Crystal  Space group  Theory  Bulk modulus [GPa]  expt.
marcasite-type iron diselenide  Pnnm  revPBE  112  bulk modulus = 114.1 GPa (marcasite-type orthorhombic, single crystal, 300 K, single-crystal X-ray microdiffraction in diamond anvil cell)
FeCr2O4  Fd-3m  PET-OMat, Reuss's bound at 300 K, on a structure that the potential relaxed and DFT didn't  154  bulk modulus = 203.3 GPa (chromite, spinel, single crystal, 298 K, adiabatic)
YNi2B2C (yttrium nickel borocarbide)  I4/mmm  r²SCAN+rVV10  198  bulk modulus = 200 GPa (298 K, compression under pressure)
B2 cobalt monoaluminide  Pm-3m  vdW-DF3-opt2  188  bulk modulus = 162 GPa (CsCl type)
zinc-blende CdTe  F-43m  rVV10  37  bulk modulus = 42 GPa (zincblende)
CaB6  Pm-3m  r²SCAN+rVV10  157  bulk modulus = 170 GPa (powder, synchrotron XRD in a diamond anvil cell at room temperature)
skutterudite cobalt triarsenide  -  r²SCAN+rVV10  128  bulk modulus = 101 GPa (skutterudite)
tellurobismuthite (dibismuth tritelluride)  -  revTPSS  24  bulk modulus = 37.4 GPa (at room temperature)